Computed values

## MoCr₅Si₂ (space group P4̄m2)
r2SCAN meta-GGA results
mean density of states in a window of roughly ±0.4 eV centred on E_F: 0.647 states/eV per atom
largest normal-mode wavenumber at the simulation cell's Brillouin-zone center: 430.2 cm⁻¹
mixing energy relative to Mo₃Si and Cr₃Si in the Pm3̄n structure: 43.09 meV/atom

## Mo₂NbSi₆ (space group C222), +2% biaxial strain in the (001) plane
sX-LDA results
mean density of states in a window of roughly ±0.2 eV centred on E_F: 0.247 states/eV per atom

## Ta2Se (space group P4/nmm), +3% biaxial strain in the (001) plane, other dimensions held
r²SCAN+D3(BJ) results
calculated energy gap: 0.00 eV
experiment: unstrained Ta2Se (P4/nmm): band gap 0 eV (a metal, no gap)

## GeF4 (space group I-43m)
rVV10 results
wavenumber of the lowest-lying optical phonon at the Brillouin zone centre (negative if imaginary): 131.7 cm⁻¹

## Nb₂ZrTe₆ (space group P3̄1m)
r²SCAN+rVV10 results
formation energy from the elements: -0.67 eV atom⁻¹

## MgZnSeTe (space group Cc)
TPSSh results
calculated energy gap: 2.66 eV

## ordered ZrZnGa₀.₅Al₀.₅ (space group P6̄m2)
r2SCAN meta-GGA results
calculated energy gap: 0.00 eV

## rhombohedral Ca3SiO5 (space group R3m), +1% uniaxial strain along [0001], other dimensions held
PET-MAD-S 1.6+D3(BJ) (machine-learned potential) results
elastic strain energy: 0.741 meV/atom
uniaxial stress (+ tensile, − compressive): 1.720 GPa